r2SCAN+rVV10 run on monoclinic potassium tin telluride (K3SnTe3) (P21/c) finished: theoretical VBM–CBM gap = 1.62 eV
HSE run on ZnHf(BO3)2 (R-3) finished: theoretical VBM–CBM gap = 6.57 eV
r2SCAN+rVV10 run on inverse spinel zinc orthostannate (P4122) finished: theoretical VBM–CBM gap = 1.99 eV
r²SCAN run on monoclinic indium gallium oxide (In7GaO12) (C2/c) finished: theoretical VBM–CBM gap = 1.71 eV
HSE run on orthorhombic strontium scandate (Pnma) finished: theoretical VBM–CBM gap = 5.15 eV
r2SCAN+rVV10 run on Hg8Cd7PtTe8Se8 (P1), no spin finished: theoretical VBM–CBM gap = 0.21 eV
HSE run on orthorhombic SnZn2SiN4 (Pmn21) finished: theoretical VBM–CBM gap = 2.56 eV
DD-RSH-CAM with spin-orbit coupling run on Al2GeTe (I-42d) finished: theoretical VBM–CBM gap = 1.52 eV
r²SCAN run on tetragonal intermetallic NiIr4 (I4/m) finished: theoretical VBM–CBM gap = 0.00 eV
GW (G0W0@r2SCAN) run on monoclinic gallium titanium oxide (Ga4TiO8) (C2/m), start: r²SCAN finished: theoretical VBM–CBM gap = 4.86 eV
HSE run on In2SeS2 (I41md) finished: theoretical VBM–CBM gap = 2.70 eV
r²SCAN run on cubic Ca4NaB3N6 (Im-3m) finished: theoretical VBM–CBM gap = 2.59 eV
GW (G0W0@r2SCAN) run on monoclinic scandium aluminum nitride (ScAl3N4) (Cm) finished: theoretical VBM–CBM gap = 5.43 eV
r²SCAN run on LiSrAs (Pnma) finished: theoretical VBM–CBM gap = 1.51 eV
an optimally tuned hybrid with spin-orbit coupling run on otavite (CdCO3) (R-3c) finished: theoretical VBM–CBM gap = 6.32 eV
GW (G0W0@r2SCAN) run on tetragonal ZnMgSi2As4 (I-4), start: r²SCAN finished: theoretical VBM–CBM gap = 2.04 eV
r²SCAN run on monoclinic intermetallic Ba3PdCd3 (C2/m) finished: theoretical VBM–CBM gap = 0.00 eV
HSE run on orthorhombic hafnium zirconium nitride (HfZr2N4) (Pnma) finished: theoretical VBM–CBM gap = 0.72 eV
DD-RSH-CAM with spin-orbit coupling run on BaCu2SnS4 (P3121) finished: theoretical VBM–CBM gap = 2.44 eV; vs measured: band gap 1.96 eV (powder)
an optimally tuned hybrid with spin-orbit coupling run on half-Heusler lithium zinc phosphide finished: theoretical VBM–CBM gap = 2.01 eV; vs measured: band gap 2.04 eV (direct)
r2SCAN+rVV10 run on CaSc4O6 (Cmcm) finished: theoretical VBM–CBM gap = 0.00 eV
DD-r2SCANH with spin-orbit coupling run on chalcopyrite CuBSe2 finished: theoretical VBM–CBM gap = 2.36 eV
HSE run on monoclinic WMgCaSrO6 (Pc) finished: theoretical VBM–CBM gap = 4.74 eV
r²SCAN run on NbP (Fm-3m), no spin finished: theoretical VBM–CBM gap = 0.00 eV; vs measured: NbP (non-centrosymmetric tetragonal, I41md): band gap 0 eV (metallic, no gap)